Computed values

[r2SCAN+D4] ClCuSeTe (space group P2₁/c, no. 14), ultrathin sheet, 2 monolayers: ionization potential = 5.42 eV
[TM] ordered In₀.₅Al₀.₅Se (space group P-1, no. 2), (010) face, film thickness 20.2 Å: ionization potential = 5.00 eV
[DFT (r2SCAN)] Ba2OHI (space group C2/m), (100) surface, 6.1 Å film: ionization potential = 5.23 eV
[DFT (PBEsol)] CsClF (space group I4/mmm), (110) surface, 6.0 Å film: ionization potential = 5.90 eV
[DFT (r2SCAN)] GaAl2As3 (space group Pmn21), (100) surface, 12.1 Å film: ionization potential = 5.47 eV
[DFT (r2SCAN)] Cd₃Mg₂SeTe₄ (space group R3m, no. 160), (11-20) face, film thickness 4.5 Å: ionization potential = 5.92 eV
[BLYP] Ba₂H₂Se (space group P-3m1, no. 164), (10-11) face, film thickness 6.9 Å: ionization potential = 3.07 eV
[hybrid DFT (HSE06)] ruthenium trioxide (space group P6₃22, no. 182), (11-20) face, film thickness 4.7 Å: ionization potential = 6.85 eV
[hybrid DFT (HSE06)] O₆UV₂ (space group P-31m, no. 162), (11-20) face, film thickness 9.9 Å: ionization potential = 5.21 eV
[DFT (PBEsol)] zirconium dioxide (space group Pca2₁, no. 29), (110) face, film thickness 3.6 Å: ionization potential = 5.85 eV
[HISS] Hf₃S₄Se₆Ti₂, ultrathin sheet (remark: doubtful): ionization potential = 6.43 eV
[HSEsol] ordered Cd₀.₅Hg₀.₅Te, ultrathin sheet: ionization potential = 6.03 eV
[HSE06+D3] Hf4SnSe9Te (space group Cm), sheet, 2 layers: ionization potential = 5.81 eV
[r2SCAN+rVV10] O₄Sr₂Zr (space group Pbam, no. 55), (010) face, film thickness 5.1 Å: ionization potential = 4.26 eV
[DFT (LDA)] Br₂CaH₂O₂Pb (space group Cm, no. 8), (010) face, film thickness 9.7 Å: ionization potential = 6.04 eV
[DFT (PBEsol)] F₆GaInMn (space group P312, no. 149), (11-20) face, film thickness 10.9 Å: ionization potential = 5.45 eV
[DFT (r2SCAN)] In2O3 (space group C2/m), (001) surface, 6.6 Å film: ionization potential = 6.87 eV [experiment: In2O3 (Ia-3): ionisation energy 8.15 eV]
[hybrid DFT (HSE06)] As₂Ca₂Ra (space group P-3m1, no. 164), (11-20) face, film thickness 7.3 Å: ionization potential = 3.85 eV
[HISS] MgCu2SiSe3Te (space group Cm), (010) surface, 16.3 Å film: ionization potential = 6.43 eV
[DFT (PBEsol)] AuKSe (space group Cmcm, no. 63), (100) face, film thickness 9.7 Å: ionization potential = 4.38 eV
[LAK] In₂SSe₂, ultrathin sheet: ionization potential = 6.57 eV
[HSE12+SOC] BaSiF6 (space group Fm-3m), (110) surface, 12.1 Å film: ionization potential = 9.55 eV
[HLE17] Cs₃FH₂ (space group I4/mmm, no. 139), (100) face, film thickness 6.5 Å: ionization potential = 3.80 eV
[WC] Ba2NH (space group P-3m1), (11-20) surface, 9.6 Å film: ionization potential = 1.95 eV
[HSE12] zirconium diselenide (space group P6₃mc, no. 186), ultrathin sheet, 3 monolayers (remark: doubtful): ionization potential = 6.36 eV [experiment: ZrSe2 (P-3m1): ionisation energy 6.12 eV (single crystal, (001) face, photoemission)]
[HISS] CaPb₂Te₃, film, in (010) orientation,, around 10 angstroms thick, outermost calcium swapped out for barium: ionization potential = 4.49 eV
[hybrid DFT (HSE06)] I₅Na₄Tl (space group Immm, no. 71), (010) face, film thickness 6.6 Å: ionization potential = 6.30 eV
[DFT (PBEsol)] actinium oxybromide (space group P4/nmm, no. 129), (100) face, film thickness 6.4 Å: ionization potential = 5.08 eV
[HSEsol] ordered In₀.₈Ga₀.₂P (space group I-4m2, no. 119), (100) face, film thickness 8.2 Å: ionization potential = 5.66 eV
[DFT (r2SCAN)] Hg₂SeTe₂Zn (space group Cm, no. 8), (010) face, film thickness 8.8 Å: ionization potential = 5.41 eV
[optB88-vdW] germanium selenide (space group Imm2, no. 44), (100) face, film thickness 11.3 Å: ionization potential = 5.32 eV [experiment: GeSe (orthorhombic layered, Pnma): ionisation energy 5.12 eV ((100) face, UPS)]
[DFT (r2SCAN)] GeNaSb (space group P6₃mc, no. 186), (10-10) face, film thickness 7.0 Å: ionization potential = 3.87 eV